Simulation summary

With hybrid DFT (HSE06), we obtain for HfZn3Ga3 (R-3m) a volume of 18 Å³ per atom.
Calculations on tetragonal I2 N2 Th1 Zr1 (P4mm, tetragonal) with rev-vdW-DF2 yield a volume of 24 Å³ per atom.
Calculations on GePtO4 (Cmmm) with HISS yield a volume of 10 Å³ per atom.
Calculations on monoclinic S6 Ti1 Zr2 (C2/m, monoclinic) with r2SCAN+D3(BJ) yield a volume of 22 Å³ per atom.
Calculations on perite PbBiO₂Cl with hybrid DFT (HSE06) yield a volume of 20 Å³ per atom. Measurements on it find a volume of 19.49 Å³/atom (diffraction).
Calculations on monoclinic Al1 Nb2 O8 Y1 (C2, monoclinic) with vdW-DF-cx yield a volume of 11 Å³ per atom.
With DFT-PBEsol, we obtain for tetragonal Al6 Ni2 Pt1 Rh3 (I4mm, tetragonal) a volume of 13 Å³ per atom.
Calculations on monoclinic Pb3 S2 Te1 (C2/c, monoclinic) with DFT-PBEsol yield a volume of 28 Å³ per atom.